DFT results

Q: What does DFT-r2SCAN give for TiMoN2 in P63/mmc?
A: The a-axis length is 2.862 Å, the c lattice constant is 11.11 Å, the D<sub>calc</sub> is 7.239 g/cm^3, the mean NN distance is 2.156 Å, the smallest first-neighbour distance of nitrogen is 2.152 Å and the longest N–X distance (X = first-shell neighbor) is 2.165 Å.

Task: estimate the CHGNet 0.3.0 (machine-learned potential) result for UIr<sub>2</sub>Ge<sub>2</sub> (uranium iridium germanide) in I4/mmm (+2% equibiaxial strain in (001)) (remark: not the ground state).
Answer: lowest zone-center optical phonon frequency (negative if imaginary) -35.74 1/cm

Q: What does DFT-r2SCAN give for Pb<sub>2</sub>Cd<sub>2</sub>SnSe<sub>5</sub> (lead cadmium tin selenide) in P-1 (at a pressure of 4 GPa)?
A: The hole effective mass (harmonic mean over directions) is 0.325 m₀.

Q: What does TM give for SbAs<sub>3</sub>Te<sub>6</sub> in P2<sub>1</sub>/m?
A: The CBM effective mass is 0.23 m₀.

Task: estimate the DFT-r2SCAN result for Sc<sub>2</sub>TaNbO<sub>8</sub> (scandium tantalum niobium oxide) in Pnc2 (-1.2% equibiaxial strain in (001)).
Answer: strain energy per atom 4.098 meV per atom and ⟨σ<sub>∥</sub>⟩ (tension positive) -4.454 GPa

Q: What does DFT-PBEsol give for PbGe<sub>9</sub> (lead germanide) in I-4m2 (+1% biaxial (100) strain at constant perpendicular cell length)?
A: The near-Fermi-level density of states (DOS, window half-width ≈ 0.2 eV) is 0.104 states/eV per atom, the strain energy per atom is 1.767 meV per atom and the ⟨σ<sub>∥</sub>⟩ (tension positive) is 1.320 GPa.

Task: estimate the DFT-PBEsol result for GeSi<sub>5</sub> in P-3m1.
Answer: atomic volume 20.5 Å3/atom

Q: What does DFT-r2SCAN give for ZrRuSi (zirconium ruthenium silicide) in P-62m?
A: The a-axis length is 6.687 Å, the c lattice constant is 3.687 Å, the D<sub>calc</sub> is 7.689 g/cm^3 and the mean NN distance is 2.577 Å.
In experiments on it, a = 6.684, c = 3.672 Å (diffraction).

Q: What does DFT-r2SCAN give for Hg3MgSe2Te2 in R3m?
A: The formation energy from the elements is -0.47 eV/atom.

Q: What does DFT (LDA) give for Cs<sub>3</sub>Au<sub>2</sub>I (cesium gold iodide) in P4/mmm?
A: The bulk modulus K is 21 GPa.

Task: estimate the DFT-r2SCAN result for Rb<sub>3</sub>ReO<sub>4</sub> (rubidium rhenium oxide) in Imm2 (keeping the Cs<sub>3</sub>ReO<sub>4</sub> lattice).
Answer: CBM effective mass 2.03 m₀

Q: What does rSCAN give for the Ti-Ru-Ir compound Ti<sub>3</sub>Ru<sub>2</sub>Ir in I4/mmm (I4/mmm-ordered, unlike-pair fraction 56%)?
A: The near-Fermi-level density of states (DOS, window half-width ≈ 0.4 eV) is 0.899 states/eV per atom.

Q: What does HISS+SOC give for ordered LaAuAl0.5In0.5Ga2 in #25?
A: The calculated electronic band gap is 0.00 eV.

Task: estimate the DFT-r2SCAN result for C<sub>3</sub>H<sub>6</sub>MoN<sub>2</sub>O<sub>6</sub> in P2<sub>1</sub>/m (at a pressure of 3 GPa) (remark: doubtful: the result may have an error that comes from the set-up or the analysis).
Answer: hole effective mass (harmonic mean over directions) 4.278 m₀

Q: What does DFT-r2SCAN give for the Zr-Cu-Sn compound Zr<sub>6</sub>CuSn in Pm-3?
A: The atomic volume is 21.2 Å3/atom.

Q: What does EAM (force field) give for the Ni-Cu compound Ni<sub>3</sub>Cu<sub>4</sub> in R3m?
A: The C44 is 57.88 GPa, the Poisson's ratio (Hill) is 0.289, the v<sub>L</sub> (polycrystal) is 5.080 km s⁻¹, the transverse wave speed c<sub>T</sub> in a polycrystalline solid is 2.766 km s⁻¹ and the θ<sub>D</sub> from elastic constants is 408.0 K.

Task: estimate the PET-OMAD-S (machine-learned potential) result for the Sc-Rh-Ag compound Sc<sub>5</sub>RhAg<sub>4</sub> in P4/mmm.
Answer: lowest zone-center optical phonon frequency (negative if imaginary) 49.62 1/cm

Q: What does r2SCAN+D3(BJ) give for TiSnSSe<sub>3</sub> in Cm (+1% equibiaxial strain in (100))?
A: The atomic volume is 24.0 Å3/atom.

Task: estimate the PET-MAD-S 1.6 (machine-learned potential) result for W<sub>3</sub>NbAl<sub>2</sub>N<sub>2</sub> (tungsten niobium aluminum nitride) in P3m1.
Answer: atomic volume 12.9 Å3/atom

Q: What does DFT-PBEsol give for the Sc-Ag-Pd-Al compound Sc<sub>4</sub>Ag<sub>2</sub>PdAl in R-3m?
A: The C33 is 175.6 GPa, the C44 is 33.22 GPa, the Poisson's ratio (Hill) is 0.335, the v<sub>L</sub> (polycrystal) is 4.960 km s⁻¹, the transverse wave speed c<sub>T</sub> in a polycrystalline solid is 2.472 km s⁻¹ and the θ<sub>D</sub> from elastic constants is 310.6 K.

Task: estimate the DFT-HSE06 result for TiZrVS<sub>6</sub> (titanium zirconium vanadium sulfide) in P3m1.
Answer: maximum spin magnetic moment on a single atom 1.269 Bohr magnetons

Task: estimate the DFT-r2SCAN result for Pb<sub>2</sub>Ge<sub>2</sub>SSe<sub>3</sub> in I4/mmm (at a pressure of 4 GPa).
Answer: optical reflectivity at a wavelength of 589 nm 58.22 %, n(589 nm) 5.408, 589 nm extinction coefficient 3.273, n(193 nm) 0.821 and 193 nm extinction coefficient 1.599

Task: estimate the DFT-PBEsol result for W<sub>6</sub>AgSe<sub>8</sub> (tungsten silver selenide) in R-3.
Answer: formation energy from the elements -0.30 eV/atom

Q: What does DFT-r2SCAN give for Cs<sub>2</sub>La<sub>2</sub>TeSe<sub>3</sub> in P3m1?
A: The C13 is 19.06 GPa, the C33 is 54.14 GPa, the C44 is 17.49 GPa, the Poisson's ratio (Hill) is 0.265, the v<sub>L</sub> (polycrystal) is 3.328 km s⁻¹ and the transverse wave speed c<sub>T</sub> in a polycrystalline solid is 1.882 km s⁻¹.

Task: estimate the DFT-PBEsol result for the In-Ag-Au-Sn compound In<sub>2</sub>AgAu<sub>3</sub>Sn<sub>3</sub> in P3m1.
Answer: formation energy from the elements -0.19 eV/atom

Q: What does N12 give for wurtzite ZnTe in P6<sub>3</sub>mc (-1.6% equibiaxial strain in (10-10))?
A: The hole effective mass (harmonic mean over directions) is 0.253 m₀, the strain energy per atom is 4.377 meV per atom and the ⟨σ<sub>∥</sub>⟩ (tension positive) is -1.546 GPa.
Experiment gives unstrained ZnTe (phase not stated) a hole mass of 0.6 m_e (weighted average).

Task: estimate the B3LYP result for Fr<sub>2</sub>AsOF<sub>5</sub> in I4mm (at a pressure of 1.5 GPa).
Answer: calculated lowest direct bandgap 5.487 eV

Q: What does rev-vdW-DF2 give for Ba<sub>2</sub>SOCl<sub>2</sub> in C2 (keeping the Ca<sub>2</sub>SOCl<sub>2</sub> lattice)?
A: The calculated lowest direct bandgap is 2.480 eV.

Q: What does DFT-PBEsol give for CoPd<sub>2</sub>PtTe<sub>6</sub> (cobalt palladium platinum telluride) in R-3 (at a pressure of 1.5 GPa)?
A: The atomic volume is 21.9 Å3/atom.

Task: estimate the MACE-MPA-0 (machine-learned potential) result for Zr3PtPdNiAl3 in P-6.
Answer: atomic volume 17.3 Å3/atom

Task: estimate the DFT-r2SCAN result for In<sub>6</sub>WO<sub>12</sub> (indium tungsten oxide) in R-3 (+1.8% shear deformation between [1-100] and [0001]).
Answer: CBM effective mass 0.27 m₀

Q: What does PBEsol+D3(BJ) give for CH<sub>6</sub>BF<sub>4</sub>N<sub>3</sub> in R3m (remark: doubtful)?
A: The hole effective mass (harmonic mean over directions) is 3.951 m₀.